Simulation summary

formula  space group  system  measured  functional  result
cubic Fe<sub>2</sub>CrGa  F-43m, no. 216  -  Fe2CrGa (Fm-3m): volume 12.35 Å³/atom (diffraction)  r²SCAN  V/N 13 Å³ per atom
cubic Ba<sub>4</sub>Ta<sub>3</sub>VO<sub>12</sub>  Im-3m, no. 229  -  -  r²SCAN+U  electronic density of states at the Fermi level N(E<sub>F</sub>) 0.14 per eV per atom
Al8SbAs7  F-43m  -  -  GW (G0W0 from r²SCAN)  QP weight at the VBM 0.78; spectral weight of the quasiparticle peak at the CBM 0.80; theoretical band gap including spin-orbit coupling 1.87 eV
dolomite-type BaTi(BO<sub>3</sub>)<sub>2</sub>  -  -  -  r²SCAN  density of states effective mass for electrons 4.6 m_e; effective density of states in the conduction band at room temperature 2.4e+20 cm^-3; energy of the next conduction band above the lowest one 0.25 eV; hole effective mass 2.4 m_e; valence band DOS mass 3.2 m_e; effective density of states for holes at room temperature 1.4e+20 cm^-3
orthorhombic CaCrSi<sub>2</sub>O<sub>6</sub>  Pbca, no. 61  -  -  r²SCAN+U  magnetic moment 0.0 μB per atom
orthorhombic Y<sub>3</sub>Sc<sub>2</sub>In<sub>3</sub>  Immm, no. 71  -  -  r²SCAN  interband part of Im ε(ω) at a photon energy of 3 eV 13; interband part of Im ε(ω) at a photon energy of 5 eV 5.7
trigonal Ra<sub>3</sub>MnSn<sub>2</sub>O<sub>9</sub>  P-3m1, no. 164  -  -  r²SCAN+U  in-plane electron effective mass m*<sub>ab</sub> 0.59 m_e; effective electron mass in the c direction 0.55 m_e
orthorhombic RbCe<sub>2</sub>Se<sub>6</sub>  Immm, no. 71  -  -  r²SCAN+rVV10  minimum Se–Se interatomic distance 2.36 angstrom; NN Ce–Se separation 2.92 angstrom; NN Rb–Se separation 3.52 angstrom
monoclinic Na<sub>2</sub>Zn<sub>3</sub>(SeO<sub>3</sub>)<sub>4</sub>·2H<sub>2</sub>O  C2/c, no. 15  -  -  r²SCAN+rVV10  average electron effective mass 3.20 m_e
orthorhombic RuSi  Immm, no. 71  99Ru Mössbauer spectroscopy  -  r²SCAN  chemical isomer shift of Ru relative to ruthenium metal -0.47 mm/s; nuclear quadrupole coupling constant of ruthenium -0.76 mm/s; electric field gradient V<sub>zz</sub> at Ru -9.75 ×10²¹ V/m²; η<sub>Q</sub>(Ru) 0.52
tetragonal MgFePt<sub>2</sub>  P4/mmm, no. 123  -  -  r²SCAN  450 nm reflectance 63 %; 550 nm reflectance 65 %; 633 nm reflectance 63 %; 650 nm reflectance 63 %
tetragonal MnCo<sub>2</sub>Ga<sub>3</sub>  P4/mmm, no. 123  -  -  r²SCAN  V/N 12 Å³ per atom
rhombohedral Sr<sub>3</sub>Y(BO<sub>3</sub>)<sub>3</sub>  R-3, no. 148  -  -  r²SCAN  energy separation ΔE to the next valence band 0.00 eV
ZnSn2O2(PO4)2  Fdd2  -  -  r²SCAN  average atomic basin volume of zinc from Bader analysis 11.2 Å^3; average atomic basin volume of tin from Bader analysis 10.0 Å^3; average atomic basin volume of phosphorus from Bader analysis 2.8 Å^3; average atomic basin volume of oxygen from Bader analysis 14.9 Å^3
monoclinic La<sub>3</sub>Zn<sub>2</sub>Ge<sub>4</sub>  C2/m, no. 12  -  -  r²SCAN  NN Zn–Ge separation 2.42 angstrom; NN La–Zn separation 3.22 angstrom; NN La–Ge separation 3.25 angstrom
La2Pt7Al12  P-6  -  -  r²SCAN  number of electrons in occupied 5d states per La atom 2.2; DOS-weighted average of E − E<sub>F</sub> over occupied La 5d states -2.81 eV; number of electrons in occupied 4f states per La atom 0.2; DOS-weighted average of E − E<sub>F</sub> over occupied La 4f states -2.10 eV; number of electrons in occupied 5d states per Pt atom 9.0; DOS-weighted average of E − E<sub>F</sub> over occupied Pt 5d states -4.30 eV